At the HSE06 level, HfTi2Se3S3 (R3) shows a calculated least direct gap of 1.12 eV.
At the G0W0 with spin-orbit coupling level, Cd(IO3)2 (P2_1) shows a calculated band gap of 5.51 eV.
In experiments on SrSeO3 (P21/m), the volume is 15.29 Å³/atom (295 K, diffraction). According to r2SCAN, SrSeO3 (Pnma) has a volume of 16.6 Å³ per atom.
According to r2SCAN+D4, HgMoO4 (C2/c) (remark: without LO-TO splitting) has a highest zone-center phonon of 931 cm⁻¹.
According to PBEsol, quasi-harmonic to first order, skutterudite LaRu4Sb12 has a mean linear thermal expansion from 300 to 1000 K by PBEsol of 9.3 10⁻⁶/K, a mean linear thermal expansion at 300 K by PBEsol of 8.9 10⁻⁶/K, a mean Grüneisen parameter at 300 K by PBEsol of 1.63 and a thermal pressure coefficient at 300 K by PBEsol of 2.79 MPa/K.
According to BEEF-vdW, SrTeO3 (Ama2) has a formation energy of -1.97 eV per atom.
At the r2SCAN+rVV10 level, LiAlS2 (Pna2_1) shows a formation energy of -1.47 eV per atom.
In experiments on NaAlSiO4 (nepheline, P63), the density is 2.6 g/cm³. According to HSE06, NaAlSiO4 (Cc) has a calculated least direct gap of 6.42 eV and a density of 2.55 g/cm³.